Computed values

## Pb3O4 in Pbam, Te substituting for Pb (site 1 of 2), 16.7% Te
DFT-HSE06 results
calculated widest gap near the Fermi level: 1.270 eV
calculated gap between filled and empty levels: 1.270 eV
expt.: undoped Pb3O4 (P42/mbc): band gap = 2.1 eV (powder, optical)

## Sc₂GaAl₃N₆ in P3m1, neutral N vacancy (site 3 of 6), vs. pure elements, 48 atoms/cell
DFT-PBEsol results
formation energy: 2.98 eV

## ZrCuGa in P6̄m2
DFT-PBEsol results
elastic constant C33: 187.8 GPa
elastic constant C44: 100.2 GPa
Poisson's ratio (Hill average): 0.248
longitudinal speed of sound in a polycrystal: 5.623 km/s
transverse speed of sound in a polycrystal: 3.256 km/s
elastic Debye temperature: 425.7 K

## ordered Sn₀.₅Ge₀.₁₂₅Si₀.₃₇₅ in R3m, neutral Si vacancy (next to 3 Ge and 1 Si), 32-atom supercell
DFT (LDA) results
remark: doubtful: the average over energy may be far from the value at the Fermi level itself, and can even change the other way
density of states within about 0.4 eV of the Fermi level: 0.207 states/eV per atom